Calculated properties

Experiment gives unstrained InCuO2 (R-3m) a volume of 13.60 Å³/atom (diffraction). Calculations on 2H delafossite InCuO2 ((0001) biaxial strain, ε = -1%) with PBEsol yield a volume of 13.5 Å³ per atom. With PBE, we obtain for VRb4S4 (P-43m) ((110) biaxial strain, ε = +2%) a computed band gap of 0.00 eV. With PBE+D3(BJ), we obtain for Hg2Cd2STe3 (Pm) ((100) biaxial strain, ε = -1.2%) a computed band gap of 0.00 eV. With PBE, we obtain for ZnMn2Te4 (Fd-3m) (-1.5% biaxial strain in the (111) plane) a magnetic moment of 1.11 μB per atom. Calculations on rock salt AlP (Fm-3m) with r2SCAN yield a density of states within about 0.2 eV of the Fermi level of 0.286 states/eV per atom, a mean Fermi velocity of 6.335 10⁵ m/s and an energy relative to the wurtzite structure of 363.3 meV/atom. With PBEsol, we obtain for InGa5P3As3 (Pm) a hole mass (harmonic mean over directions) of 0.315 m_e. With HSE06, we obtain for Y3Sc2B3N8 (Pm) a computed smallest direct gap of 1.710 eV. In the lab, unstrained PbRb2O3 (Pnma) shows a density of 5.84 g/cm³ (single crystal, X-ray density, X-ray diffraction). With PBEsol, we obtain for PbRb2O3 (Cmcm) (-0.8% axial strain in the [100] direction) a lattice constant a of 10.70 Å, a lattice constant b of 7.496 Å, a lattice constant c of 6.027 Å, a density of 5.858 g/cm³, a mean distance to the nearest neighbour of 2.318 Å and a shortest distance from Pb to its first shell of neighbours of 2.031 Å. Calculations on Ge3SiO8 (Immm) with GW (G₀W₀@PBE) yield a computed smallest direct gap of 4.042 eV. Calculations on ZnCdSiO4 (Pmma) with HSEsol yield a computed smallest direct gap of 2.587 eV. With LDA, we obtain for Fe4PbSi3 (R3) a magnetic moment of 0.46 μB per atom. With PBE, we obtain for CoPt7Si8 (Pm) a density of 11.50 g/cm³, a mean distance to the nearest neighbour of 2.394 Å, a lattice constant a of 5.554 Å, a lattice constant b of 7.179 Å, a lattice constant c of 5.971 Å and a β of the conventional cell of 90.33 °.